First-principles data

| compound | space group | system | lab value | functional | remark | result |
|---|---|---|---|---|---|---|
| HfZrSe4 | C2/m, #12 | two-dimensional crystal, 2 layers | - | PBE+D3(BJ) | - | cleaving energy 0.46 J/m2 |
| half-Heusler ScAuSn | F-43m | (110) surface, 4.5 Å film | - | hybrid DFT (HSE06) | doubtful: the step to a band edge, which was taken from another method's bands, may not hold here | EA 3.46 eV |
| Ge4Si | I-4m2, #119 | substitutional P on the Si site (P_Si), 1 in 6 | - | r2SCAN+rVV10 | doubtful: it includes the strain energy of another functional's geometry | energy of substitution 0.70 eV |
| YScTa2O8 | P1, #1 | - | - | hybrid DFT (HSE06) | - | calculated VBM–CBM gap 5.11 eV |
| rock salt zirconium(IV) carbide(001) slab | Fm-3m, #225 | 11.7 Å film | ZrC (Fm-3m): mean surface energy = 0.9 J/m² | DFT (PBE) | doubtful: it includes the strain energy of another functional's geometry | surface energy 1.58 J/m2 |
| Ta3NbSe8 | P-6m2, #187 | neutral Ta monovacancy (V_Ta) (site 2 of 2), 36-atom cell, from the pure elements | - | PET-OMAD-S (machine-learned potential) | doubtful: it includes the strain energy of another functional's geometry | defect formation enthalpy ΔH_f 4.12 eV |
| α-As2Te3 | C2/m | (100) surface, 13.9 Å film | - | PET-MAD-S 1.6 (machine-learned potential) | - | surface energy 0.09 J/m2 |
| chalcopyrite CuGaSe2 | I-42d | neutral Cu vacancy, 32-atom cell | - | DFT (PBE) | - | average outward movement of the atoms coordinating the defect site -0.104 angstrom; maximum host-atom displacement 0.111 angstrom |
| Mg5S4Te(100) slab | I-4m2, #119 | 8.3 Å film | - | r2SCAN+rVV10 | - | IP 5.34 eV |
| HfMoCN(11-20) slab | P3m1, #156 | 4.5 Å film | - | DFT (PBE) | - | surface energy 2.58 J/m2 |
| NbTaMo2(110) slab | Fm-3m, #225 | 6.8 Å film | - | DFT (PBE) | - | surface energy 2.74 J/m2 |
| Mn3Ge | Pm-3m, #221 | substitutional Si on the Ge site (Si_Ge), 25% Si | - | DFT (PBEsol) | - | unit cell dimension a 3.580 angstrom; mean distance between the dopant and its 12 nearest neighbours 2.514 angstrom; relative variation of the volume per atom -1.139 % |
| FeCo(11-20) slab | P-6m2, #187 | 4.8 Å film | bulk FeCo (phase not stated): band gap = 0 eV (metallic, no gap) | DFT (PBE) | doubtful | calculated VBM–CBM gap 0.00 eV |
| zinc blende SnGe(110) slab | - | 10.8 Å film, hydrogen-capped | - | LDA+SOC | - | IP 4.51 eV |
| Li2NbOsO6 | R-3, #148 | - | - | DFT (LDA) | - | electronic density of states near the Fermi level (within about 0.4 eV) 0.519 states/eV per atom; spin polarization near the Fermi level 0.61 %; largest atomic spin magnetic moment 0.033 μB |
| Zn2CdGa2GeO8 | Cm | - | - | PBE0@PBE | - | calculated VBM–CBM gap 2.98 eV |
| auricupride (AuCu3) | - | - | volume = 13.08 Å³/atom (diffraction) | DFT (PBE) | - | average volume per atom 13.7 Å³ per atom |
| InGa2Al3As6 | Pm, #6 | neutral As monovacancy (V_As) (site 5 of 6), 24-atom cell, from the pure elements | - | PET-OMat-S+D3(BJ) (machine-learned potential) | - | defect formation enthalpy ΔH_f 2.24 eV |
| Al3GaNAs3 | Cm, #8 | - | - | GFN1-xTB (tight binding) | - | average volume per atom 19.1 Å³ per atom |
| GeSiN2O | Cm, #8 | neutral Ge monovacancy (V_Ge), 30-atom cell, from the pure elements | - | DFT (PBEsol) | - | defect formation enthalpy ΔH_f 10.27 eV |
| CdZnSnO4 | Pmma, #51 | neutral Zn monovacancy (V_Zn), 28-atom cell | - | DFT (PBEsol) | - | M_tot per cell 1.935 μB; largest atomic spin magnetic moment 0.416 μB |
| Ti2TaRuAl8 | Amm2 | - | - | DFT (PBE) | - | unit cell dimension a 7.796 angstrom; cell parameter along the b axis 3.984 angstrom; c-axis lattice parameter 12.13 angstrom |
| InGaO2 | - | sheet | - | hybrid DFT (HSE06) | doubtful | EA 6.31 eV |
| Na6TlBi | R-3m | neutral Na vacancy (next to 1 Bi, 10 Na and 3 Tl), 32-atom cell, from the pure elements | - | PET-OMat-S (machine-learned potential) | - | defect formation enthalpy ΔH_f 0.31 eV |
| Ta3CN2(010) slab | Amm2, #38 | 4.6 Å film | - | MACE-MPA-0 (machine-learned potential) | - | surface energy 2.67 J/m2 |
| Sn3SiGe4 | P-43m, #215 | substitutional Sb on the Sn site (Sb_Sn), 1 in 12 | - | DFT (LDA) | - | electronic density of states near the Fermi level (within about 0.4 eV) 0.144 states/eV per atom |
| NaH3SO5 | Cc, #9 | substitutional N on the O site (N_O) (site 5 of 5), 5% N | - | PW91 | - | M_tot per cell 1.001 μB; largest atomic spin magnetic moment 0.621 μB |
| Ni4As3Se5 | R3, #146 | substitutional Al on the Ni site (Al_Ni) (next to 3 As and 3 Se), 1 in 8 | - | DFT (PBE) | doubtful: it includes the strain energy of another functional's geometry | energy of substitution -0.28 eV |
| ScIn3O6 | R3, #146 | substitutional Zn on the In site (Zn_In) (site 3 of 3), 1 in 12 | - | DFT (LDA) | - | energy of substitution 2.64 eV |
| CoPtGeSi(001) slab | P21, #4 | 11.0 Å film | - | revPBE | doubtful: it includes the strain energy of another functional's geometry | surface energy 0.77 J/m2 |
| Y2ScInN4 | R-3m, #166 | substitutional Hf on the Sc site (Hf_Sc), 1 in 4 | - | DFT (PBE) | doubtful: it includes the strain energy of another functional's geometry | energy of substitution -0.17 eV |
| HgZnSSe(11-20) slab | R3m, #160 | 4.1 Å film | - | DFT (PBEsol) | - | IP 5.73 eV |